First-principles data

At the PBE0 level, NaLiAu2F8 in C2/m (+3.6% biaxial strain in the (001) plane, other dimensions held) shows a theoretical smallest direct gap of 5.389 eV, an energy relative to the unstrained cell of 7.937 meV/atom and a mean in-plane stress, positive in tension of 2.135 GPa. According to HISS, rhombohedral CdZn₃Pb₂O₈ in R3̄m, rhombohedral has a theoretical smallest direct gap of 1.522 eV. At the GLLB-SC level, orthorhombic GaO in Immm, orthorhombic shows a theoretical smallest direct gap of 3.128 eV. According to B3LYP, tetragonal LiYSe₂ in P4/mmm, tetragonal has a theoretical smallest direct gap of 1.526 eV. According to DD-RSH-CAM, monoclinic In₄Se₅S in Pm, monoclinic (constrained to the Sc₄Se₅S lattice) has a theoretical smallest direct gap of 1.416 eV. Measurements on MoSe2 (P63/mmc) find a smallest direct gap of 1.54 eV (spectroscopic ellipsometry). According to HSE06, 3R-MoSe₂ has a theoretical smallest direct gap of 1.903 eV. According to HSE06, trigonal GaAl₂P₃ in P31m, trigonal has a theoretical smallest direct gap of 2.755 eV. Measurements on unstrained BaF2 (Fm-3m) find a smallest direct gap of 11.0 eV (far-UV reflectance). According to LMBJ, cubic BaF₂ (+1.6% biaxial strain parallel to (110)) has a theoretical smallest direct gap of 10.01 eV. According to TASK, tetragonal GeSi₃ in P4̄m2, tetragonal (+2.4% uniaxial deformation along [100], cell otherwise fixed) has a theoretical smallest direct gap of 0.871 eV. In the lab, Al0.5In0.5P (alloy, F-43m) shows a smallest direct gap of 2.61 eV (film, 6e+17 carriers per cm³, p-type cladding layer in laser structure, photoreflectance). According to RS-DDH, orthorhombic InAlP₂ in Pmn2₁, orthorhombic has a theoretical smallest direct gap of 2.245 eV. According to rVV10, TlSnBr3 in R-3 has a theoretical smallest direct gap of 2.308 eV. At the HSE06 level, BaLa2SnO6 in R3 shows a theoretical smallest direct gap of 5.070 eV.